Simulation summary

* SrCuSi3 (I4mm), In substituting for Si (5-fold site), 1 in 27: DFT-HSE06 energy of substitution 0.35 eV
* Ta2NbWS8 (Pmm2, #25), bromine dopant on a sulfur site (site 4 of 4), 1 in 32: MS-PBEl (remark: doubtful: it includes the strain energy of another functional's geometry) energy of substitution 0.00 eV
* BaRuIrGe2 (I-4m2, #119), (100)-oriented surface, 17.1 Å film: DFT-PBEsol calculated bandgap 0.00 eV
* BiMnSe3 (P21/m, #11): HISS calculated bandgap 0.00 eV
* Mg5Au4Ge (P4/mmm, #123): BEEF-vdW (remark: doubtful) mean density of states in a window of roughly ±0.4 eV centred on E_F 0.271 states/eV per atom
* TaNb8 (I4/mmm, #139), (100)-oriented surface, 4.9 Å film: DFT-HSE06 (remark: doubtful: it includes the strain energy of another functional's geometry) γ_surf 2.33 J m⁻²
* BaMgS2O8 (R-3, #148): SevenNet-0+D3(BJ) (machine-learned potential) Hill-averaged shear modulus G_H 34.98 GPa, E_VRH 86.81 GPa, C11 115.1 GPa, C12 32.04 GPa, C13 37.86 GPa, C33 68.98 GPa
* Bi4Si3O12 (I-43d), Be substituting for Si, 1 in 6: DFT (LDA) calculated maximum gap around the Fermi energy 3.880 eV, calculated occupied-unoccupied gap 0.000 eV; vs experiment: undoped Bi4Si3O12 (I-43d): optical gap = 4.35 eV (single crystal, transmission cut-off wavelength)
* RuRhAl2 (Fm-3m, #225): DFT-HSE06 (remark: doubtful) mean density of states in a window of roughly ±0.4 eV centred on E_F 0.242 states/eV per atom
* Ba2MgBi2 (Cmc21, #36), (110)-oriented surface, 9.6 Å film: DFT-r2SCAN VBM depth below vacuum 2.87 eV
* Mo6CdS8 (R-3, #148), selenium dopant on a sulfur site (next to 1 Cd and 3 Mo), 1 in 16: GAM mean density of states in a window of roughly ±0.4 eV centred on E_F 0.570 states/eV per atom
* Ga3NAsSb (Imm2, #44), (010)-oriented surface, 9.8 Å film: DFT-PBEsol γ_surf 0.34 J m⁻²
* CaO4Cl2 (Ccce, #68), two-dimensional crystal, 1 layer: HISS calculated minimum direct band gap 5.781 eV, m_h* (harmonic average over directions) 4.351 mₑ
* MgZrPdZn (F-43m, #216), (110)-oriented surface, 13.7 Å film: r2SCAN+SOC vacuum work function 3.89 eV
* Hf4ZrS8Te2 (C2/m), sheet, 2 layers: rVV10 vacuum work function 5.16 eV
* Co6ZrSi4 (P-6m2, #187), neutral vacancy on the cobalt sublattice (12-fold site), 33-atom cell: DFT-r2SCAN average outward relaxation of the first-neighbor shell around the defect -0.017 angstrom, maximum change in position of a host atom 0.092 angstrom
* γ2-Mn5Al8 (R3m, #160), iron dopant on a manganese site (next to 6 Al and 6 Mn), 1 in 10: r2SCAN+rVV10 (remark: doubtful: it includes the strain energy of another functional's geometry) energy of substitution 0.08 eV
* Ni5Cu (P-6m2, #187): DFT-PBEsol cell length a 2.452 angstrom, length of lattice vector c 12.15 angstrom, mass density 9.376 g/cm³, mean nearest-neighbour distance 2.451 angstrom, shortest interatomic distance 2.451 angstrom
* BaCa3Ag4Se2Te2F4 (I4mm): DFT-PBEsol formation energy per atom -1.95 eV/atom
* NbVF6 (Fm-3m, #225), neutral vacancy on the niobium sublattice, 32-atom cell: DFT-r2SCAN (remark: not the ground state) average outward relaxation of the first-neighbor shell around the defect 0.276 angstrom, maximum change in position of a host atom 0.276 angstrom
* CsRbAuP (Ama2, #40): DFT-HSE06 calculated bandgap 1.52 eV
* Sc2NiAl8 (P4/mmm, #123), neutral nickel-on-scandium antisite defect, 44-atom cell: TASK mean density of states in a window of roughly ±0.4 eV centred on E_F 0.275 states/eV per atom
* La2YIn3Se6 (C2/m, #12): DFT-r2SCAN bulk modulus 38 GPa
* Ba2Pd6SiP (R-3m), neutral Pd vacancy, 30-atom cell: DFT-r2SCAN average outward relaxation of the first-neighbor shell around the defect 0.091 angstrom, maximum change in position of a host atom 0.252 angstrom